DFT results

MgBeSn2As4 (I-4); r²SCAN; computed smallest direct gap: 0.900 eV
hexagonal La2GaSi2Ge (P-6m2); r²SCAN; volume: 23 Å³ per atom
trigonal NaLiBe2Sb2 (P-3m1); r2SCAN+rVV10 (remark: doubtful: it includes the strain energy of another functional's geometry); energy of formation: -0.3 eV per atom
tetragonal Ti3Co2Cu (P4/mmm), biaxially strained by +3% in the (001) plane; r²SCAN (remark: doubtful); strain normal to the (001) plane: -3.056 %
tetragonal Cs2LiAuF6 (I4/mmm), shear strain of +4.5% between the [110] and [001] directions; HSE06; computed smallest direct gap: 3.886 eV
tetragonal Sr2CaBN3 (P4/mmm); r2SCANh; computed smallest direct gap: 1.771 eV
Heusler TiFe2Sn (Fm-3m); LDA; density of states within about 0.4 eV of the Fermi level: 0.565 states/eV per atom
Mo (Cccm); PBEsol; volume: 16 Å³ per atom [lab value: Mo (Im-3m): volume 15.57 Å³/atom (diffraction)]
trigonal B4N2PAs (P3m1), shear strain of +0.75% between the [11-20] and [0001] directions; HSE06; energy relative to the unstrained cell: 0.256 meV/atom; shear stress: 1.198 GPa
rhombohedral ZnSb2S (R3m); PBEsol+D3; volume: 26 Å³ per atom
orthorhombic Y2Ni2Ga (Immm), biaxially strained by +0.75% in the (001) plane; HSE06; density of states within about 0.2 eV of the Fermi level: 0.451 states/eV per atom; energy relative to the unstrained cell: 1.156 meV/atom; mean in-plane stress, positive in tension: 1.336 GPa
hexagonal Zn3STe2 (P6_3mc); PBE0-1/3; computed smallest direct gap: 2.555 eV
Li4ZrS4 (I-42m); optB88-vdW (remark: without LO-TO splitting); top optical phonon: 458 cm⁻¹
cubic Na7LiTe4 (P-43m); PBEsol; longitudinal speed of sound in a polycrystal: 3.437 km/s; transverse speed of sound in a polycrystal: 1.928 km/s; elastic Debye temperature: 204.0 K
tetragonal AgSc2AsSe2 (I-4m2); r²SCAN; mean electronic relative permittivity: 6.864; long-wavelength refractive index (mean over directions): 2.620
orthorhombic Zr6Mn2FeRh3 (Cmmm); MACE-MPA-0 (machine-learned potential); shear modulus (Hill average): 51.44 GPa; Young's modulus (Hill average): 137.3 GPa; highest zone-centre vibration of the computed cell: 215.4 cm⁻¹; energy of mixing from Zr2MnRh and Zr2FeRh in the P4/mmm structure: -2.839 meV/atom; Poisson's ratio (Hill average): 0.335; longitudinal speed of sound in a polycrystal: 4.980 km/s
orthorhombic RuGa2 (Fddd), at a pressure of 9 GPa; PBEsol+DMFT; largest lasting moment of a d shell in the paramagnet: 0.039 μB; largest instantaneous moment of a d shell: 1.447 μB
NbPt3 (P4/mmm); HSE06; elastic Debye temperature: 305.1 K
cubic KBaBiWO6 (F-43m); r²SCAN; volume: 15 Å³ per atom
triclinic PdPtTe2O6 (P-1); HSE06 (remark: doubtful: it includes the strain energy of another functional's geometry); energy of mixing from PdTeO3 and PtTeO3 in the P21/m structure: -0.966 meV/atom
ZrPtS2Te2 (P3m1); rev-vdW-DF2; volume: 26 Å³ per atom
Pb4O2SBr2 (C2/m); LDA; computed band gap: 1.6 eV
rhombohedral Y6BiO12 (R-3), uniaxially strained by -1.6% along [0001]; r²SCAN; lowest optical phonon at the zone centre (negative if imaginary): 126.7 cm⁻¹
monoclinic VP4 (C2/c), biaxially strained by -2.4% in the (100) plane; HISS (remark: without LO-TO splitting); top optical phonon: 549 cm⁻¹